crystal & space group & case & method & remark & result & experimental value \\
\hline
InZr4N3 & P-6m2 & no spin & r2SCAN & - & computed band gap 0.00 eV & - \\
PtRaSi(10-11) surface & P-6m2 & - & r2SCAN & - & specific surface energy 0.58 J/m² & - \\
3C-GaP voltage-blocking layer 20 µm thick with a dopant concentration of 5·10¹⁵ cm⁻³ & - & - & PBEsol & - & energy relative to the constituent binaries 0.0 meV atom⁻¹ & - \\
AlGa3O6 & Cm & - & r2SCAN & - & ΔHf -2.38 eV atom⁻¹ & - \\
doped GaAs layer (d = 0.95 µm, N = 1·10¹⁵ cm⁻³) & - & - & VASP (mBJ) & an upper limit & log10 of the tunneling current at the breakdown voltage -20 A/cm² & - \\
substitutional carbon complex at sites B(0,-1), B(1,-1), B(1,1), N(0,-2), N(0,0) and N(1,0) in hexagonal boron nitride & - & - & r²SCAN Berry phase and orbital centroids & - & Stark difference dipole 13.7 D & - \\
MoNiP & P-62m & - & r2SCAN & - & mean atomic volume 12.1 Å3/atom & volume 12.24 Å³/atom (diffraction) \\
Si: the Si(001) surface with 2 O and 4 H added, and 2 Si removed, structure f72c35 & - & - & our DFT code (PBEsol) & - & E − E_start 0.44 eV & - \\
Ba3SiO5 & I4/mcm & - & HSE06 & - & computed band gap 5.01 eV & - \\
ZnAl2Se4 & I-4 & - & HSE06+D3 & - & computed Eg^dir 3.46 eV; volumetric mass density 4.49 g/cm^3; energy relative to the most stable decomposition products 20 meV atom⁻¹ & band gap 3.5 eV (single crystal, 298 K), density 4.37 g/cm³ (direct experimental density, not x-ray) \\
AlVO4 (aluminium vanadate) & Cmcm & - & HSE06 & - & computed band gap 4.76 eV & - \\
titanite-type AlCaO5Ta & - & - & r2SCAN & - & ΔHf -3.32 eV atom⁻¹ & - \\